orthorhombic magnesium vanadium oxide MgV2O4 (Imma) by BEEF-vdW => electronic density of states near the Fermi level (within about 0.4 eV) 0.405 states/eV per atom, spin polarization near EF 96.99 %, largest local spin magnetic moment μ_spin 2.040 μB [measured: MgV2O4 (tetragonally distorted spinel, I-4m2): ordered moment = 0.47 μB (for V, neutron diffraction)]
ReSTe (F-43m), Sn dopant on a Re site, 1 in 16 by GGA-PBEsol (remark: doubtful: the moment doesn't fit the electron count, so bands are partly filled on this k-mesh) => calculated energy of the lowest unoccupied state relative to the highest occupied state 0.000 eV